According to TM, a neutral Pt-on-Se antisite defect (PtSe) (site 1 of 2) in a sheet of ordered PtS0.5Se1.5 (24-atom simulation cell) (remark: doubtful) has a VBM depth below vacuum of 5.84 eV. At the HSE level, the (100) surface of Mg2Zn3Te5 (space group I-4m2) (8.8 Å film) shows an E_vac − E_CBM of 3.17 eV. Measurements on TiSe (Pnma) find a volume of 17.56 Å³/atom (diffraction). According to GGA-PBEsol, TiSe (space group Pnma) has a mean atomic volume of 16.8 Å³ per atom. At the BEEF-vdW level, ordered TiTa0.75Nb0.25C2 (space group P-1) shows a density of electronic states g(E) within roughly 0.4 eV on either side of the Fermi level of 0.308 states/eV per atom. At the MACE-MPA-0 (machine-learned potential) level, a neutral Ti-site vacancy (VTi) in half-Heusler GePdTi (48-atom cell, μ_i = μ_i(pure element)) shows a formation energy E_f of 2.05 eV. At the GGA-PBEsol level, Ba3Zn2NiO6 (space group C2) shows a heat of formation of -1.93 eV atom⁻¹. At the HISS level, K substituting for Ta in Ta2Si (space group I4/mcm) (1 in 16) shows a density of electronic states g(E) within roughly 0.4 eV on either side of the Fermi level of 0.378 states/eV per atom. According to r²SCAN, the (0 1 0) surface of Cu2InSSe2 (space group Cc) (17.6 Å thick film) has a work function φ of 5.59 eV. According to HSE, CuHf4Zn3 (space group P4/mmm) has a density of electronic states g(E) within roughly 0.4 eV on either side of the Fermi level of 0.542 states/eV per atom. At the MACE-MPA-0 (machine-learned potential) level, CaLa2O6Zr (space group P2_1/c) shows a heat of formation of -3.52 eV atom⁻¹. According to HSE, a neutral Al-on-Ag antisite (5-fold site) in Sr2AuAg3Al4 (space group P-4m2) (30-atom cell, from the pure elements) (remark: doubtful: it includes the strain energy of another functional's geometry) has a formation energy E_f of -0.25 eV. At the HSE level, the (100) surface of EuCuGa3 (space group I4mm) (4.2 Å film) (remark: not the ground state) shows a net spin moment of 1.51 Bohr magnetons per atom. According to vdW-DF-cx, HLuTe (space group P-6m2) has an elastic stiffness coefficient c44 of 64.85 GPa, a VRH Poisson's ratio of 0.186, an aggregate compressional wave velocity V_P of 4.024 km/s, an isotropic aggregate V_S of 2.500 km/s and a Debye temperature (elastic) of 312.8 K. According to DFT-LDA, MgCdZnS3 (space group P63mc) has a hole eff. mass (directional harmonic avg.) of 0.576 m0. According to BEEF-vdW, a neutral Hf-on-Rh antisite defect (HfRh) in BHf3Ni2Rh3 (space group P-62m) (27-atom simulation cell) has a density of electronic states g(E) within roughly 0.4 eV on either side of the Fermi level of 0.473 states/eV per atom. According to r²SCAN, the (0 1 0) surface of Al2Ti (space group Pmmn) (3.7 Å thick film) has a density of electronic states g(E) within roughly 0.2 eV on either side of the Fermi level of 1.237 states/eV per atom. According to HSE, the (0 1 0) surface of Pb3S5Zn2 (space group C2/m) (4.1 Å thick film) has an E_vac − E_CBM of 3.38 eV. At the GGA-PBEsol level, a B substitutional on N (BN) (next to 6 Hf) in Hf4N6TiZr (space group P-1) (1 out of 12) shows a density of electronic states g(E) within roughly 0.4 eV on either side of the Fermi level of 0.323 states/eV per atom. According to HSE, the (110) surface of Ti4RuAg (space group P4/mmm) (6.4 Å film) has a calculated band gap of 0.00 eV. At the HSE level, the (100) surface of NbRh (space group Pmma) (13.6 Å film) shows a work function φ of 4.29 eV. According to GGA-PBEsol, CsSrTeF (space group P4/nmm) has a theoretical density of 5.022 g/cm3, a nearest-neighbor distance averaged over all atoms of 3.018 Å, a unit-cell edge length a of 4.798 Å, a c-axis lattice parameter of 10.54 Å and a mean separation ⟨d⟩ between strontium and its 4 closest neighbors of 2.573 Å. According to DD-r²SCANH, C2LaNaO6 (space group Pmc2_1) has a calculated maximum gap around the Fermi energy of 8.730 eV and a calculated HOMO-LUMO gap of 8.730 eV. At the GGA-PBEsol level, a neutral Na-site vacancy (VNa) in Au3NaTe4Zr (space group P-43m) (36-atom simulation cell) shows a calculated maximum gap around the Fermi energy of 0.595 eV and a calculated HOMO-LUMO gap of 0.000 eV. At the DFT-LDA level, Ga5N2P3 (space group Imm2) (remark: doubtful: it includes the strain energy of another functional's geometry) shows a heat of formation of -0.40 eV atom⁻¹. At the MACE-MPA-0 (machine-learned potential) level, a Cd substitutional on In (CdIn) in CoInNi2Sb (space group P-6m2) (1 out of 6) shows a ΔE_sub of 0.69 eV. According to rev-vdW-DF2, As4Te3 (space group C2/m) has a density of electronic states g(E) within roughly 0.4 eV on either side of the Fermi level of 0.208 states/eV per atom. At the DFT-LDA level, OSSb2Se (space group C2/m) (remark: doubtful: it includes the strain energy of another functional's geometry) shows a heat of formation of -0.61 eV atom⁻¹. According to HSE12, the (1 0 0) surface of KO3PdSm (space group C2/m) (6.3 Å thick film) has an E_vac − E_CBM of 1.36 eV. According to r²SCAN, a Ge substitutional on Ga (GeGa) in Cu2GaY4Zn (space group R-3m) (1 out of 4) has a density of electronic states g(E) within roughly 0.4 eV on either side of the Fermi level of 0.686 states/eV per atom. According to PET-OMat-S (machine-learned potential), the (1 0 0) surface of GeRhRuTa (space group I-4m2) (4.0 Å thick film) has a surface energy of 2.02 J/m². At the MACE-MPA-0 (machine-learned potential) level, ordered PtSe0.5STe0.5 (space group P1) (remark: doubtful: it includes the strain energy of another functional's geometry) shows an enthalpy of mixing ΔH_mix from the Cm end members Pt2Se3Te and Pt2S3Te of 19.64 meV atom⁻¹. According to vdW-DF-C09, the (3 1 1) surface of InPd3 (space group Pm-3m) (7.2 Å thick film) (remark: doubtful: it includes the strain energy of another functional's geometry) has a surface energy of 1.88 J/m².